HSE06 run on Ti4InC2Se (P-6m2) finished: D(E) averaged from about 0.2 eV below to about 0.2 eV above E_F = 0.195 states/eV per atom
HSE06 run on BaPdZn2Si (I4mm), +1.5% shear strain between [110] and [001] finished: calculated electronic band gap = 0.00 eV
HSE06 run on Al5N2P3 (R3m) finished: calculated lowest direct bandgap = 0.588 eV
PBEsol run on monoclinic BaBiO3 (C2/m), +1% equibiaxial strain in (001) finished: average volume per atom = 16.5 Å³/atom [experiment: unstrained BaBiO3 (C2/m): volume = 16.42 Å³/atom (diffraction)]